Calculated properties

According to PET-OMat-S (machine-learned potential), cinnabar (HgS) (P3$_2$21) has a volume of 27.7 Å³ per atom. As measured, it has a volume of 23.55 Å³/atom (diffraction).